DFT results

Formula, Space group, Case, Functional, Remark, Result, experiment
Al2TeSe, R3m, -, PET-OMAD-S+D3(BJ) (machine-learned potential), -, elastic modulus C44 10.65 GPa; Poisson's ratio from the Hill-averaged bulk and shear moduli 0.270, -
SnCSi6, R3m, -, GFN1-xTB (tight binding), -, lowest optical phonon frequency at Γ (imaginary shown as negative) 68.02 1/cm, -
HfNbS₄, -, free-standing 2D crystal, GGA-PBE, -, electronic DOS in a window of about ±0.2 eV centered on the Fermi energy 0.360 states/eV per atom, -
AsGaAl₂N₄, No. 111, -, SevenNet-l3i5 (machine-learned potential), without LO-TO splitting, top zone-centre optical mode 629 1/cm, -
MgCo₆P₄, No. 187, -, r²SCAN, -, electronic DOS in a window of about ±0.4 eV centered on the Fermi energy 0.547 states/eV per atom, -
WSn3STe7, Pm, -, r²SCAN, doubtful: it includes the strain energy of another functional's geometry, formation energy per atom -0.1 eV per atom, -
BiSc₂InN₄, No. 123, -1% isotropic strain within the (001) plane, GGA-PBEsol, -, "electronic DOS in a window of about ±0.2 eV centered on the Fermi energy 0.140 states/eV per atom; E_strained − E_unstrained 3.334 meV/atom; average in-plane normal stress (+ tensile, − compressive) -3.861 GPa", -
Ru₂Co₂Zn₂SiGe, No. 115, -, GGA-PBEsol, -, cell length a 4.083 Å; lattice constant c 5.782 Å; crystal density 9.500 g/cm³; mean NN distance 2.493 Å; shortest Co nearest-neighbour distance 2.486 Å; longest Co bond length in the first coordination shell 2.948 Å, -
rock-salt scandium mononitride, No. 225, in the HfN lattice, GGA-PBEsol, -, Poisson's ratio from the Hill-averaged bulk and shear moduli 0.178; polycrystalline P-wave velocity 9.687 km/s; polycrystalline shear wave velocity 6.062 km/s; Debye temperature from elastic wave velocities 882.1 K, unstrained ScN (Fm-3m): Debye temperature 721 K
AlBNAs, R3m, "-2.25% biaxial strain in the (10-10) plane, other dimensions held", GGA-PBEsol, -, lowest optical phonon frequency at Γ (imaginary shown as negative) 141.5 1/cm, -
GeScSbSe₂Te₂, No. 119, -1.2% uniaxial deformation along [001], r²SCAN, doubtful, electronic DOS in a window of about ±0.2 eV centered on the Fermi energy 0.098 states/eV per atom, -
SrPbZr₂O₆, No. 121, +3% uniaxial deformation along [100], PBE0@PBE, -, theoretical band gap 5.4 eV, -
TiSnS₄, -, "free-standing 2D crystal, ε_biax = +4.8% in plane", WC, -, theoretical minimum direct energy gap 0.531 eV, -
wurtzite cadmium telluride, -, -, HSE06@PBE, -, theoretical band gap 1.5 eV, "CdTe (P63mc): band gap 1.47 eV (film, UV-Vis absorption)"
GaScN₂, No. 123, -, SevenNet-l3i5 (machine-learned potential), -, formation energy per atom -1.0 eV per atom, -
MgCdHF3, Cmcm, "+1.5% biaxial strain in the (001) plane, other dimensions held", PET-OMat-S (machine-learned potential), -, "E_strained − E_unstrained 2.643 meV/atom; average in-plane normal stress (+ tensile, − compressive) 2.096 GPa", -